Computed values

Task: estimate the r2SCAN+D3(BJ)-ATM result for Mg2Zn3O5 [I4/mmm, No. 139].
Answer: mean atomic volume 9.5 Å³/atom

Q: What does DFT (PBEsol) give for K2InGaS4 [I-4]?
A: The mh* (harmonic average over directions) is 0.740 mₑ.

Q: What does DFT-LDA give for Ga2AlN3 [I-4m2, No. 119] (biaxial ε∥ = -2.25%, (110) plane)?
A: The calculated band-gap energy is 2.61 eV.
In the lab, Ga2AlN3 (alloy, P63mc) shows a band gap of 4.09 eV (film, photoluminescence peak).

Task: estimate the DFT (PBEsol) result for MgHg2BeTe4 [P-4m2, No. 115].
Answer: elastic Debye temperature θD 167.5 K

Q: What does r2SCAN meta-GGA give for NiZnAl4 [I4_1/amd, No. 141]?
A: The phonon-limited in-plane resistivity ρab at 300 K is 6.855 μΩ cm, the c-axis resistivity due to electron-phonon scattering at 300 K is 6.007 μΩ cm, the electron-phonon coupling constant λ is 0.317 and the electronic MFP λe (T = 300 K) is 17.17 nm.

Task: estimate the DFT (PBEsol) result for AgTlGeH6 [P312, No. 149].
Answer: DOS within ~0.2 eV of EF 0.110 states/eV per atom, second-order elastic constant C11 47.83 GPa, second-order elastic constant C12 43.08 GPa, second-order elastic constant C13 21.17 GPa, second-order elastic constant C33 21.18 GPa and second-order elastic constant C44 14.38 GPa

Q: What does HSE06 hybrid DFT give for Ga3Al2BAs6 [P3m1, No. 156]?
A: The calculated minimum direct band gap is 0.688 eV.

Q: What does rigid-ion Morse (force field) give for BaSr2CoSi2O8 [P-3m1, No. 164]?
A: The B0 is 88 GPa.

Task: estimate the SevenNet-l3i5 (machine-learned potential) result for KMg4SbBi2 [P4/mmm].
Answer: mean atomic volume 31.9 Å³/atom

Q: What does TM give for V4ZnAlN2 [P-6m2, No. 187] (remark: doubtful: the cell isn't fully relaxed)?
A: The calculated band-gap energy is 0.00 eV.

Q: What does r2SCAN meta-GGA give for Tl2ZrCl4IBr [Cm, No. 8]?
A: The mean shortest distance from I to any other atom is 2.920 Å.

Task: estimate the r2SCAN+rVV10 result for Cd4Zn3S5Te2 [R3m, No. 160] (biaxial ε∥ = +1%, (0001) plane).
Answer: mean atomic volume 25.2 Å³/atom

Task: estimate the MVS result for Li3Ga [Fm-3m, No. 225] ((110) plane strained biaxially by -3.6%, remaining dimensions unchanged).
Answer: DOS within ~0.2 eV of EF 0.350 states/eV per atom and Fermi-surface average of vF 8.999 10⁵ m/s

Task: estimate the PET-OMAD-S (machine-learned potential) result for KNaAg2C4N4 [P2/m, No. 10].
Answer: S-wave velocity of the polycrystalline material 1.706 km/s and elastic Debye temperature θD 208.5 K

Task: estimate the MGGAC result for CsIrS2 [R-3m, No. 166].
Answer: mh* (harmonic average over directions) 0.977 mₑ

Q: What does DFT-LDA give for Pt2S3Te [P3m1, No. 156]?
A: The DOS within ~0.2 eV of EF is 0.224 states/eV per atom.

Task: estimate the DFT (PBEsol) result for CsK2I3 [P-3m1, No. 164].
Answer: electron band mass 0.33 mₑ

Q: What does r2SCAN meta-GGA give for Ga5AlP4As2 [P3m1] (+2% uniaxial strain along [11-20], other dimensions held)?
A: The strain energy is 3.799 meV per atom and the stress along the uniaxial loading direction (positive for tension) is 2.788 GPa.

Task: estimate the r2SCAN meta-GGA result for Hf2ZrIn3 [Cmmm].
Answer: lattice parameter a 4.406 Å, cell parameter along the b axis 13.23 Å, lattice parameter c 4.436 Å, calculated density 10.18 g/cc and mean distance to the closest neighbouring atom 3.108 Å

Q: What does rVV10 give for AsScSeTe2 [R-3m, No. 166]?
A: The frequency of the lowest Γ-point optical mode (negative values denote imaginary frequencies) is 18.35 cm^-1.

Q: What does HSE06 hybrid DFT give for GaB2N2P [I-4m2, No. 119] (biaxial ε∥ = -1.5%, (110) plane)?
A: The calculated minimum direct band gap is 1.888 eV.

Task: estimate the DFT-LDA result for ZnHfO3 [R3c, No. 161].
Answer: mean clamped-ion dielectric constant 4.782, orientationally averaged refractive index in the long-wavelength limit 2.187 and ne − no -0.031

Task: estimate the DFT (PBEsol) result for CoNiAl2 [P4/mmm, No. 123] (remark: without LO-TO splitting).
Answer: highest-frequency Γ mode without LO–TO splitting 385 cm^-1

Q: What does DFT-LDA give for ScZn2In [P4/mmm, No. 123]?
A: The DOS within ~0.2 eV of EF is 0.592 states/eV per atom and the Fermi-surface average of vF is 5.733 10⁵ m/s.

Task: estimate the HSE06 hybrid DFT result for RbAgCl2 [P4/nmm].
Answer: mean atomic volume 31.0 Å³/atom

Task: estimate the HSE06 hybrid DFT result for CrMo3Ru2 [R-3m, No. 166] (biaxial ε∥ = +2.4%, (11-20) plane).
Answer: frequency of the lowest Γ-point optical mode (negative values denote imaginary frequencies) 53.68 cm^-1

Task: estimate the HSE06 hybrid DFT result for Tl2Pb2S3 [C2/m, No. 12].
Answer: calculated band-gap energy 0.72 eV

Task: estimate the r2SCAN meta-GGA result for ZrNb2N3 [P-6m2].
Answer: formation enthalpy -1.48 eV/atom

Q: What does rigid-ion Morse (force field) give for SrTiSi2O7 [Cmcm, No. 63] ([001] axis strained uniaxially by -0.75%)?
A: The strain energy is 0.620 meV per atom and the stress along the uniaxial loading direction (positive for tension) is -2.165 GPa.

Task: estimate the r2SCAN meta-GGA result for AlB [R-3m] (on the lattice of MgB).
Answer: DOS within ~0.2 eV of EF 0.208 states/eV per atom and Fermi-surface average of vF 13.18 10⁵ m/s

Q: What does PET-OMat-S (machine-learned potential) give for Lu3FeSb [Pm-3m, No. 221]?
A: The mean atomic volume is 25.0 Å³/atom.

Q: What does DFT-LDA give for CuAl5 [Pmmm, No. 47]?
A: The mean atomic volume is 14.8 Å³/atom.